First-principles data

GGA-PBE gives ZnMgO2 (R-3m) (+4.5% [0001] uniaxial strain) (remark: without LO-TO splitting) a highest-frequency Γ mode without LO–TO splitting of 500 1/cm.
SevenNet-l3i5 (machine-learned potential) gives Mo2W (Fmmm) (-1.5% equibiaxial strain in (001)) (remark: without LO-TO splitting) a highest-frequency Γ mode without LO–TO splitting of 224 1/cm.
rSCAN predicts that a sheet of SnI2 (remark: without LO-TO splitting) has a highest-frequency Γ mode without LO–TO splitting of 132 1/cm.
GGA-PBEsol predicts that Zn2SSe (P-4m2) (-2.4% equibiaxial strain in (001)) (remark: without LO-TO splitting) has a highest-frequency Γ mode without LO–TO splitting of 298 1/cm.
PBE+D3(BJ) gives Zn2Cd2MgS5 (R3m) (remark: doubtful; without LO-TO splitting) a highest-frequency Γ mode without LO–TO splitting of 386 1/cm.
SevenNet-0 (machine-learned potential) predicts that Hf2SrBaO6 (Fm-3m) (remark: without LO-TO splitting) has a highest-frequency Γ mode without LO–TO splitting of 809 1/cm.
PET-MAD-S 1.6 (machine-learned potential) predicts that NbTa2SbO10 (Amm2) (remark: without LO-TO splitting) has a highest-frequency Γ mode without LO–TO splitting of 1033 1/cm.
LDA predicts that anatase TiO2 (I41/amd) (remark: doubtful; without LO-TO splitting) has a highest-frequency Γ mode without LO–TO splitting of 643 1/cm. Experimentally, it has a highest zone-centre phonon of 639 cm⁻¹ (anatase, powder, Raman).
PBE+D3(BJ) gives beta-GaSe (remark: without LO-TO splitting) a highest-frequency Γ mode without LO–TO splitting of 304 1/cm. Experiment gives it a highest zone-centre phonon of 306.4 cm⁻¹ (hexagonal layered (beta), single crystal, Raman scattering).
r²SCAN predicts that Al3ScC3 (P6_3/mmc) (uniaxial [0001] strain of +1%, laterally clamped) (remark: without LO-TO splitting) has a highest-frequency Γ mode without LO–TO splitting of 806 1/cm.
LDA predicts that Hg2CdSTe2 (P3m1) (remark: without LO-TO splitting) has a highest-frequency Γ mode without LO–TO splitting of 266 1/cm.
PET-OMat-S (machine-learned potential) predicts that Al2NP (P3m1) (remark: without LO-TO splitting) has a highest-frequency Γ mode without LO–TO splitting of 625 1/cm.
PET-OMAD-S (machine-learned potential) gives Sb3As (R-3m) (+3% equibiaxial strain in (0001)) (remark: without LO-TO splitting) a highest-frequency Γ mode without LO–TO splitting of 154 1/cm.
GGA-PBEsol gives Zn2CdMgS4 (P3m1) (+1% equibiaxial strain in (0001)) (remark: without LO-TO splitting) a highest-frequency Γ mode without LO–TO splitting of 372 1/cm.
PET-OMat-S (machine-learned potential) predicts that NiPdSi (F-43m) (remark: without LO-TO splitting) has a highest-frequency Γ mode without LO–TO splitting of 280 1/cm.
PET-OMat-S (machine-learned potential) gives TmHg (Pm-3m) (remark: without LO-TO splitting) a highest-frequency Γ mode without LO–TO splitting of 76 1/cm.